Computed values

| compound | space group | system | functional | remark | result | expt. |
|---|---|---|---|---|---|---|
| monoclinic OsSbTe (010) surface | P2_1/c, #14 | t_film = 9.8 Å | r2SCAN | - | computed E_g 0.00 eV | - |
| tetragonal CoGeZr | P4/nmm, #129 | - | HSE06 | - | computed E_g 0.00 eV | - |
| monoclinic Mn2S6Ta | C2/m, #12 | neutral S vacancy defect (next to 3 Mn), 27-atom host supercell | rVV10 | - | N(E) within ~0.4 eV of E_F 0.467 states/eV per atom; spin polarization near the Fermi level -36.76 %; net spin magnetic moment per cell 15.66 Bohr magnetons; highest spin moment of any atom 2.723 Bohr magnetons | - |
| tetragonal Al3B2Ru4 | P4/mmm, #123 | neutral Al vacancy defect (next to 8 Ru), 36-atom host supercell | HISS | - | N(E) within ~0.4 eV of E_F 0.239 states/eV per atom | - |
| monoclinic Ag8CuSn2 | C2/m, #12 | - | PET-OMat-S (machine-learned potential) | - | Debye temperature Θ_D from the average sound velocity 160.2 K | - |
| tetragonal Hf4Rh5Sc (110) surface | P4/mmm, #123 | t_film = 6.9 Å | r2SCAN | - | surface energy γ 1.62 J/m2 | - |
| orthorhombic indium(II) iodide (001) surface | Pnna, #52 | t_film = 5.5 Å | r2SCAN | - | VBM depth below vacuum 6.28 eV | - |
| monoclinic BCP2Ru4Y2 | C2/m, #12 | - | PBEsol | - | K_0 204 GPa | - |
| monoclinic SSeSn | C2/c, #15 | ultrathin sheet, 3L | LDA | - | computed E_g 0.97 eV | SSeSn (alloy, P-3m1): band gap 1.59 eV (nanostructure, diffuse reflectance) |
| CaY3 | - | slab cut parallel to the (0001) plane, ~11 Å thick ({0001} of the parent hexagonal lattice) | LDA | - | N(E) within ~0.2 eV of E_F 2.570 states/eV per atom | - |
| monoclinic CdMgSTe | Cm, #8 | - | r2SCAN | - | polycrystalline shear modulus in the Voigt-Reuss-Hill approximation 16.00 GPa; Young's modulus E in the Hill approximation 43.19 GPa; ΔE_mix vs. Cm MgCdTe2 and Cm MgCdS2 51.45 meV per atom; Poisson's ratio (Voigt–Reuss–Hill average) 0.350; longitudinal wave velocity of the polycrystalline aggregate 4.033 km/s; polycrystalline transverse sound velocity 1.938 km/s | - |
| trigonal K2Mg2O7Si2 | P-31m, #162 | neutral Mg vacancy defect, 39-atom host supercell | mTASK | - | net spin magnetic moment per cell 2 Bohr magnetons; highest spin moment of any atom 0.245 Bohr magnetons | - |
| Al2O3 | Pbcn | Se substituting for O (site 1 of 2), 1 in 24 | HSE06 | - | lattice constant a 7.070 Å; b lattice parameter 4.862 Å; lattice parameter c 5.128 Å; avg. dopant–NN distance (4 neighbors) 2.233 Å; relative change in mean atomic volume 6.529 % | - |
| Ba2Ag3InAl4 | P-4m2 | - | PBEsol | - | N(E) within ~0.4 eV of E_F 0.567 states/eV per atom | - |
| wolframite-type iron(III) vanadate (001) surface | P2/c, #13 | t_film = 4.8 Å | r2SCAN | not the ground state | highest spin moment of any atom 3.971 Bohr magnetons | - |
| monoclinic SSe5Sn2Ta | Cm, #8 | - | HSE06+D3(BJ) | - | computed E_g 0.00 eV | - |
| MgP2H10O10 | P-1 | Ge substituting for P, 1 in 4 | DD-PBE0 | - | computed largest E_g near the Fermi energy 4.607 eV; computed ε(lowest unoccupied) − ε(highest occupied) 4.059 eV; net spin magnetic moment per cell 1 Bohr magnetons; highest spin moment of any atom 0.107 Bohr magnetons | - |
| Ca2NiCuSn4 | Amm2 | (010) surface, 10.9 Å film | LDA | - | N(E) within ~0.2 eV of E_F 0.483 states/eV per atom | - |
| tetragonal MgS2Zn (110) surface | I-42d, #122 | t_film = 5.9 Å | PBEsol | - | VBM depth below vacuum 6.10 eV | - |
| beta-InSe | P63/mmc | Cd substituting for In, 1 in 16 | PBEsol+D3(BJ) | doubtful: the moment doesn't fit the electron count, so bands are partly filled on this k-mesh | computed ε(lowest unoccupied) − ε(highest occupied) 0.000 eV | - |
| monoclinic Ga2La2Zn | C2/m, #12 | neutral Ga vacancy defect (9-fold site), 30-atom host supercell | r2SCAN | - | N(E) within ~0.4 eV of E_F 0.670 states/eV per atom | - |
| orthorhombic FeNTi3 | Cmcm, #63 | P-for-N substitution, 1-in-6 replacement | HSE12 | - | N(E) within ~0.4 eV of E_F 0.287 states/eV per atom | - |
| rhombohedral yttrium(II) oxide | R-3m, #166 | neutral O vacancy defect, 28-atom host supercell | r2SCAN | - | average nearest-neighbor outward relaxation at the defect site 0.092 Å; max. displacement of host atoms 0.138 Å | - |
| tetragonal CaCl2Cs2I2 | I4/mmm, #139 | S-for-Cl substitution, 1-in-10 replacement | HSE06 | doubtful | highest spin moment of any atom 0.722 Bohr magnetons | - |